When ordered Cd₀.₅Zn₀.₅Se [P3m1, trigonal] is calculated with BLYP, the theoretical smallest direct gap is 0.607 eV. As measured, Cd0.5Zn0.5Se (alloy, F-43m) has a band gap of 2.1 eV (experimental value quoted from Adachi's 2009 compilation).
We ran PBE+D3(BJ) on WMo₃S₄Se₄ [Pm, monoclinic] (-2% isotropic strain within the (001) plane) and found that its lattice constant a is 5.446 Å, its lattice constant b is 3.148 Å, its lattice constant c is 12.60 Å, its density is 7.040 g/cm³, its mean distance to the nearest neighbour is 2.430 Å and its shortest distance from Se to its first shell of neighbours is 2.511 Å.
We ran DFT (PBE) on MgZnO2 [P3m1] (remark: doubtful: it includes the strain energy of another functional's geometry) and found that its energy relative to the C2/m structure is -37.25 meV/atom.
We ran HSE06@PBE on CdZnSeTe [R3m, rhombohedral] (+1% axial strain in the [11̄00] direction) and found that its theoretical smallest direct gap is 1.492 eV.
We ran MACE-MPA-0 (machine-learned potential) on TiCu [P6̄m2, hexagonal] and found that its elastic constant C11 is 128.9 GPa, its elastic constant C12 is 153.9 GPa, its elastic constant C13 is 86.09 GPa, its elastic constant C33 is 188.0 GPa and its elastic constant C44 is 23.05 GPa.
We ran mBJ on quartz-type boron arsenate [P3₁21, trigonal] and found that its theoretical band gap is 6.52 eV.
We ran Tersoff (force field) on CSi₇ [Amm2, orthorhombic] (+1% axial strain in the [010] direction) and found that its volume is 17.2 Å³/atom.
When Hg₂SnF₆ [P3̄1m, trigonal] is calculated with revPBE, the theoretical smallest direct gap is 1.133 eV.
We ran DFT (PBE) on SrCaTi₂O₆ [P4mm, tetragonal] (remark: doubtful: it includes the strain energy of another functional's geometry) and found that its energy of formation is -3.09 eV/atom.
When a 2D form of bismuth(III) telluride (Bi₂Te₃) (ε_biax = +1% in plane) is calculated with PBE+D3, the ionization energy is 5.48 eV.
We ran SCAN on InGaAsP [Cm, monoclinic] and found that its mean electron mass is 0.05 m_e.
When TiW2 [P-3m1] is calculated with DFT (PBEsol), the lattice constant a is 4.439 Å, the lattice constant c is 2.744 Å, the density is 14.74 g/cm³ and the mean distance to the nearest neighbour is 2.709 Å.
When a sheet of HgBr2 is calculated with DFT (PBEsol) (remark: doubtful), the hole mass (harmonic mean over directions) is 1.057 m_e.
When NaI [Fm-3m] is calculated with AM05, the static permittivity is 8.3. Measurements on it find a static permittivity of 7.28 (293 K).
When BiSbTe₃ [R3m, rhombohedral] is calculated with r2SCAN+D4, the theoretical band gap is 0.24 eV.
We ran WC on La₂RuAlO₆ [Fm3̄m, cubic] and found that its density of states within about 0.2 eV of the Fermi level is 0.393 states/eV per atom, its spin polarisation near the Fermi level is -30.70 % and its largest spin moment on one atom is 0.466 μB.
When AuCuSn₂ [P3m1, trigonal] (-3.6% isotropic strain within the (0001) plane) is calculated with CHGNet 0.3.0 (machine-learned potential), the energy relative to the unstrained cell is 8.844 meV/atom and the mean in-plane stress, positive in tension is -1.657 GPa.
We ran SevenNet-0+D3(BJ) (machine-learned potential) on HfPtS₄ [P2/m, monoclinic] (-3.6% isotropic strain within the (100) plane) (remark: without LO-TO splitting) and found that its top optical phonon is 348 cm-1.
When W₃MoSSe₇ [P3m1, trigonal] (+2% biaxial strain parallel to (0001), zero out-of-plane strain) is calculated with PBE0@PBE, the theoretical band gap is 1.75 eV.
When Pb₄Zn₂SeTe₅ [Pm, monoclinic] (-2.4% biaxial strain parallel to (010), zero out-of-plane strain) is calculated with PET-MAD-S 1.6 (machine-learned potential), the energy relative to the unstrained cell is 7.868 meV/atom and the mean in-plane stress, positive in tension is -1.655 GPa.
When MnFeCo6 [P4/mmm] (+0.8% biaxial strain in the (110) plane) is calculated with MEAM (force field), the volume is 11.3 Å³/atom.
We ran GW (G₀W₀@PBE) on ordered In₀.₂₅Ga₀.₇₅N [P4̄m2, tetragonal] and found that its theoretical band gap is 1.61 eV. Experiment gives In0.25Ga0.75N (alloy, P63mc) a band gap of 2.55 eV (film, 105 nm, 295 K, optical transmission).
When Co₃PdTe₄ [P2/m, monoclinic] (-1.2% isotropic strain within the (100) plane) is calculated with DFT (LDA) (remark: doubtful), the density of states within about 0.2 eV of the Fermi level is 0.957 states/eV per atom.
We ran HSE06@PBE on KZnP [P6₃/mmc, hexagonal] (+1% isotropic strain within the (0001) plane) and found that its theoretical band gap is 1.65 eV.
When CdAs [Pbca] is calculated with DFT (PBEsol), the longest distance from Cd to its first shell of neighbours is 3.058 Å.
When rhombohedral potassium niobium oxide [R3m, rhombohedral] (pressurized to 6 GPa) is calculated with PW91, the lowest optical phonon at the zone centre (negative if imaginary) is 163.0 cm⁻¹.
We ran DFT (PBEsol) on MgGaInO₄ [Imma, orthorhombic] and found that its density is 5.561 g/cm³, its mean distance to the nearest neighbour is 2.024 Å, its lattice constant a is 6.059 Å, its lattice constant b is 6.200 Å, its lattice constant c is 8.676 Å and its mean distance from the In site to its 6 nearest neighbours is 2.157 Å.
When Ca2Br3Cl [Pm] is calculated with DFT (r2SCAN), the mean electron mass is 0.78 m_e.
When silicon (Si) [C2/m, monoclinic] (+0.8% isotropic strain within the (001) plane) is calculated with PET-OMat-S (machine-learned potential) (remark: without LO-TO splitting), the top optical phonon is 519 cm-1. In the lab, unstrained Si (diamond cubic, Fd-3m) shows a highest zone-centre phonon of 520.4 cm⁻¹ (Raman spectroscopy).
We ran AM05 on Rh₂NiCu [Cm, monoclinic] and found that its theoretical band gap is 0.00 eV.
When Li2MnCoAs2 [P-4m2] (+1.6% uniaxial strain along [100]) is calculated with DFT (LDA) (remark: doubtful), the density of states within about 0.2 eV of the Fermi level is 0.696 states/eV per atom, the spin polarisation near the Fermi level is -42.47 % and the largest spin moment on one atom is 1.791 μB.
We ran DFT (LDA) on selenium (Se) [Pmma, orthorhombic] (+1.5% isotropic strain within the (001) plane) and found that its density of states within about 0.2 eV of the Fermi level is 0.492 states/eV per atom and its mean Fermi velocity is 9.609 10⁵ m/s.